Computed values

[HSEsol] HgCd3S3Se(010) slab (space group Cm, No. 8), 10.4 Å film: electron affinity χ = 4.29 eV
[hybrid DFT (HSE06)] Sb4O5Br2 (space group P21/c, No. 14), neutral bromine vacancy defect (v_Br), 44-atom cell (remark: doubtful): calculated maximum bandgap in the neighbourhood of the Fermi energy = 1.604 eV [measured: undoped Sb4O5Br2 (P21/c): band gap 3.4 eV (powder, UV-vis absorption edge)]
[SOGGA] PtHf3Se8 (space group C2/m, No. 12): calculated maximum bandgap in the neighbourhood of the Fermi energy = 0.258 eV, calculated electronic gap between occupied and empty levels = 0.258 eV
[DFT (r2SCAN)] Ga2Ag3Ca (space group P6/mmm, No. 191), neutral gallium-on-silver antisite (Ga_Ag), 36-atom cell, from the pure elements: defect formation enthalpy ΔH_f = -0.04 eV
[DFT-LDA] Bi2CuTi4(101) slab (space group I4/mcm, No. 140), 8.7 Å film: vacuum work function = 4.03 eV
[rVV10] Bi2O2BrI (space group P4mm, No. 99), 2D sheet, 2 layers: cleavage energy E_cl = 0.37 J/m^2
[hybrid DFT (HSE06)] GaCoFe4 (space group Cm, No. 8): calculated bandgap = 0.00 eV
[DFT (r2SCAN)] Cu5LaBa2S6 (space group C2/m, No. 12), nitrogen incorporated on the sulfur sublattice (N_S) (3-fold site), 1 in 12: substitution energy = 3.06 eV
[hybrid DFT (HSE06)] W4Mo2C3 (space group Cm), neutral Mo-on-W antisite (site 3 of 3), 27-atom cell, from the pure elements (remark: doubtful: it includes the strain energy of another functional's geometry): defect formation enthalpy ΔH_f = -0.16 eV
[DFT-LDA] SrRh2SiGe (space group I4mm), neutral Rh vacancy, 25-atom cell: average DOS within approximately ±0.4 eV of the Fermi level = 0.377 states/eV per atom
[hybrid DFT (HSE06)] GaAlCaBa2P4 (space group Cm, No. 8): heat of formation = -1.04 eV/atom
[DFT (r2SCAN)] V2Ti3N4 (space group C2/m, No. 12): heat of formation = -1.63 eV/atom
[TASK] ZrSe (space group P63/mmc, No. 194): average DOS within approximately ±0.4 eV of the Fermi level = 0.341 states/eV per atom
[HISS+SOC] ZnAcPO (space group R-3m, No. 166), neutral oxygen self-interstitial (O_i), 32-atom cell: calculated maximum bandgap in the neighbourhood of the Fermi energy = 1.992 eV, calculated electronic gap between occupied and empty levels = 1.992 eV
[DFT-LDA] B3 zinc monoxide, lead incorporated on the zinc sublattice (Pb_Zn), 1 in 16: calculated maximum bandgap in the neighbourhood of the Fermi energy = 1.261 eV, calculated electronic gap between occupied and empty levels = 1.261 eV [measured: undoped ZnO (zinc blende, F-43m): band gap 3.27 eV]
[DFT (PBEsol)] ordered Hf0.5Ti0.5Ge2 (space group C2/m, No. 12): average DOS within approximately ±0.2 eV of the Fermi level = 0.543 states/eV per atom, G_VRH = 74.24 GPa, E_VRH = 184.2 GPa, isotropic Poisson ratio (VRH) = 0.241, longitudinal sound velocity v_l (polycrystalline) = 5.025 km s⁻¹, polycrystalline shear wave velocity = 2.936 km s⁻¹
[DFT (r2SCAN)] Ga2AgRh2 (space group P4/mbm, No. 127), neutral gallium vacancy defect (v_Ga), 30-atom cell, from the pure elements: defect formation enthalpy ΔH_f = 2.62 eV
[r2SCAN+D4] NaCsTe(100) slab (space group P4/nmm, No. 129), 10.5 Å film: IP = 3.74 eV
[DFT (PBEsol)] CuPd2Ni2 (space group Cmcm, No. 63): density = 10.57 g/cm^3, mean nearest-neighbour (NN) spacing = 2.571 angstrom, lattice parameter a = 3.682 angstrom, b-axis length = 18.47 angstrom, unit cell dimension c = 3.638 angstrom, mean separation ⟨d⟩ between palladium and its 12 closest neighbors = 2.601 angstrom
[LMBJ] wolframite-type ScNbO4 (space group P2/c), Ta substituting for Sc, 1 in 4: total magnetic moment per cell = 2 μ_B, maximum atom-resolved spin moment = 0.817 μ_B
[DFT-LDA] Ba2SrO3 (space group Immm): volume = 18.9 Å³/atom
[DFT (r2SCAN)] β-MnNi, copper incorporated on the manganese sublattice (Cu_Mn), 1 in 16: lattice parameter a = 2.909 angstrom, average distance from the dopant site to its 8 nearest neighbors = 2.537 angstrom, relative change in volume per atom = -1.036 %
[DFT (r2SCAN)] Ti2ZrHf6(10-10) slab (space group P6/mmm, No. 191), 12.6 Å film: calculated bandgap = 0.00 eV
[hybrid DFT (HSE06)] Al3Ga4InN8 (space group Cm, No. 8), neutral nitrogen vacancy defect (v_N) (site 2 of 8), 32-atom cell: avg. 1NN radial relaxation around the defect (+ outward, − inward) = 0.001 angstrom, largest atomic shift in the host crystal = 0.152 angstrom